Simulation summary

| Compound | Symmetry | System | Functional | Remark | Result | experiment |
|---|---|---|---|---|---|---|
| Co2LiO4 | C2/c, monoclinic | - | r²SCAN+U | - | density 4.96 g/cm³; energy above competing phases 6 meV/atom | - |
| BOF | I-4, tetragonal | - | r²SCAN0 | - | net magnetic moment 0.00 μB/atom | - |
| LuBr3 | P6_3/mmc, hexagonal | - | r²SCAN+D4 | - | volume 69.8 Å³/atom | - |
| AuRb2I | Fm-3m, cubic | - | r²SCAN | - | volume 39.4 Å³/atom | - |
| MgTlBr3 | Pnma, orthorhombic | - | HSEsol | - | volume 28.2 Å³/atom | - |
| Bi4O5Se | C2/m, monoclinic | - | GGA-PBEsol | - | volume 17.6 Å³/atom | - |
| orthorhombic Cu2GeSe3 | - | - | r²SCAN | - | volume 21.6 Å³/atom | Cu2GeSe3 (Cc): volume = 21.48 Å³/atom (293 K, diffraction) |
| LuI3 | R-3 | - | r²SCAN+D4 | - | volume 41.8 Å³/atom | - |
| CsRb2OCl | I4/mcm | - | HSE | - | formation energy -1.34 eV/atom | - |
| Ni2TmB2C | I4/mmm, tetragonal | - | GGA-PBE | - | bulk modulus 190 GPa | - |
| Os2SiB2 | P63/mmc | - | r²SCAN | - | density 13.17 g/cm³; energy above competing phases 224 meV/atom; cohesive energy 6.80 eV/atom; states at Fermi level 0.56 per eV per atom | - |
| Au2Cs2ICl5 | Pmm2, orthorhombic | - | r²SCAN+rVV10 | - | volume 31.2 Å³/atom | - |
| GaPO4 | P1, triclinic | - | r²SCAN | - | formation energy -2.29 eV/atom | GaPO4 (trigonal, P3121): formation enthalpy = -1413 kJ/mol |
| CeRuGe | P4/nmm | - | r²SCAN | - | largest atomic moment 0.94 μB; magnetisation 0.22 T; size of the spin polarisation at Fermi level 22 %; lead of parallel spins over the best other order 2 meV per magnetic atom | - |
| MgSn2B2O6 | R-3, rhombohedral | - | r²SCAN+rVV10 | - | density 4.25 g/cm³; energy above competing phases 33 meV/atom; cohesive energy 5.80 eV/atom | - |
| UO2 | Pnma | - | r²SCAN | - | density 11.61 g/cm³; cohesive energy 7.26 eV/atom | UO2 (Fm-3m): density = 10.97 g/cm³ (ceramic, sintered), cohesive energy = 7.16 eV per atom (atomization enthalpy at 298 K, from measured heats, thermochemical cycle) |
| MnGa4N5 | I-4 | - | GGA-PBE | - | formation energy -0.28 eV/atom | - |
| Mn9O8Br2 | P-4m2, tetragonal | transition: Curie | r²SCAN+U fit to orders | - | Curie-Weiss temperature by the fit to orders -977 K | - |
| Ru7U4Ge6 | Im-3m, cubic | - | GGA-PBE | - | formation energy -0.49 eV/atom | - |
| Li4Sr3Ge2N6 | C2/m | - | HSEsol | - | calculated least direct gap 3.58 eV; density 4.59 g/cm³ | - |
| CaGe2Cl4 | C2/m, monoclinic | - | HSEsol | - | calculated least direct gap 1.46 eV; density 3.11 g/cm³; energy above competing phases 300 meV/atom | - |
| CrLi2N2 | P2_1/c, monoclinic | - | r²SCAN | - | formation energy -0.70 eV/atom | - |
| CsCoCl4 | P21/c | - | r²SCAN+U | - | volume 28.6 Å³/atom | - |
| Ru2ThB2 | Fddd, orthorhombic | - | GGA-PBEsol | - | net magnetic moment 0.00 μB/atom | - |
| Co5H | P-1, triclinic | transition: Curie | PBE force theorem, mean field | - | mean-field Curie temperature by the force theorem 1539 K | - |
| Sc2Cu2PbO5 | P2_1/m, monoclinic | - | r²SCAN+rVV10 | - | formation energy -2.32 eV/atom | - |
| Mn2O3 | Pbcn, orthorhombic | - | r²SCAN+U+rVV10 | - | density 5.28 g/cm³ | Mn2O3 (bixbyite, Ia-3): density = 5.02 g/cm³ |
| Pt2CoMn | P4/mmm, tetragonal | - | r²SCAN | - | largest atomic moment 3.94 μB; magnetisation 0.00 T; size of the spin polarisation at Fermi level 0.0 %; lead of parallel spins over the best other order -44 meV per magnetic atom | - |
| MnSrN2 | P2_1, monoclinic | - | r²SCAN | - | volume 14.0 Å³/atom | - |
| EuSO4 | I4_1/a, tetragonal | - | GGA-PBEsol | - | energy to lift an f electron into the empty bands, in the Hubbard-I limit 3.4 eV | - |
| ZrFe3Sr4O12 | R-3, rhombohedral | - | PBEsol+U | without LO-TO splitting | highest zone-center phonon frequency 779 cm-1 | - |
| AuInBr4 | C2/c | - | GGA-PBE | - | formation energy -0.59 eV/atom | - |